DFT results

1. TlCO3 (space group Cmcm): r²SCAN volume 14.4 Å³ per atom
2. Nb$_{2}$TaO$_{6}$ (space group Pbcn): r²SCAN volume 11.8 Å³ per atom
3. GaZn$_{3}$S$_{4}$Cl (space group P$\bar{4}$): r²SCAN+rVV10 volume 20.7 Å³ per atom
4. ThGeS$_{4}$ (space group P2$_{1}$/c): r²SCAN+rVV10 volume 24.7 Å³ per atom
5. Li6Pt2Cu (space group R-3m): r²SCAN volume 13.3 Å³ per atom
6. InRe3N6 (space group R32): r²SCAN volume 11.9 Å³ per atom
7. GaClF2 (space group C2/m): r²SCAN+rVV10 volume 16.0 Å³ per atom
8. Co2TiGe (space group Fm-3m): r²SCAN volume 12.2 Å³ per atom
9. ScB$_{2}$ (space group I4$_{1}$/amd): r²SCAN volume 10.0 Å³ per atom; vs experiment: ScB2 (P6/mmm): volume = 10.08 Å³/atom (diffraction)
10. RhPdSi (space group F-43m): r²SCAN volume 14.7 Å³ per atom
11. Al$_{3}$MoZr$_{2}$ (space group Cmcm): r²SCAN volume 17.9 Å³ per atom
12. W$_{2}$Ge (space group P4/nmm): rev-vdW-DF2 volume 15.5 Å³ per atom
13. Ti3Fe2Hg2 (space group I4/mmm): r²SCAN volume 16.2 Å³ per atom
14. Ga$_{2}$GeO$_{5}$ (space group P2/m): r²SCAN volume 12.3 Å³ per atom
15. AlLaAs$_{2}$ (space group I$\bar{4}$2d): HSE06+D3 volume 23.4 Å³ per atom
16. MgVRuIr (space group Pmma): r²SCAN volume 14.1 Å³ per atom
17. Co$_{15}$Zn$_{8}$LuS$_{32}$ (space group R3m): r²SCAN volume 16.1 Å³ per atom
18. Be$_{3}$Zn$_{2}$Si$_{5}$N$_{10}$ (space group Pc): r²SCAN volume 9.1 Å³ per atom
19. ScK$_{3}$Br$_{6}$ (space group P2$_{1}$/c): r²SCAN+rVV10 volume 32.9 Å³ per atom
20. Al$_{3}$FeAc$_{4}$O$_{12}$ (space group Im$\bar{3}$m): r²SCAN+U volume 11.8 Å³ per atom
21. ZrZnCs$_{2}$Se$_{4}$ (space group Fddd): r²SCAN+rVV10 volume 35.2 Å³ per atom
22. Ta3VSb12O32 (space group P1): r²SCAN volume 13.2 Å³ per atom
23. Ti2InN (space group P-3m1): r²SCAN volume 14.5 Å³ per atom
24. Na3Sc7Zr3S15 (space group Cm): r²SCAN volume 21.0 Å³ per atom
25. SnCuNaTe$_{2}$ (space group Pnma): r²SCAN+rVV10 volume 26.2 Å³ per atom
26. InLiO$_{2}$ (space group Fd$\bar{3}$m): r²SCAN+rVV10 volume 10.9 Å³ per atom
27. Ga$_{2}$CaAs$_{2}$ (space group R$\bar{3}$m): r²SCAN+rVV10 volume 22.6 Å³ per atom
28. MnHgTe$_{3}$O$_{12}$ (space group P2): r²SCAN volume 13.6 Å³ per atom
29. SnRb$_{2}$P$_{2}$ (space group Ibam): r²SCAN volume 34.2 Å³ per atom
30. Ni4Cu20Be22PbSn (space group P4mm): r²SCAN volume 10.4 Å³ per atom
31. Th$_{3}$SiC (space group Cmcm): GGA-PBEsol volume 23.1 Å³ per atom
32. Y$_{7}$CaSi$_{8}$Te$_{24}$ (space group R3): r²SCAN+rVV10 volume 33.6 Å³ per atom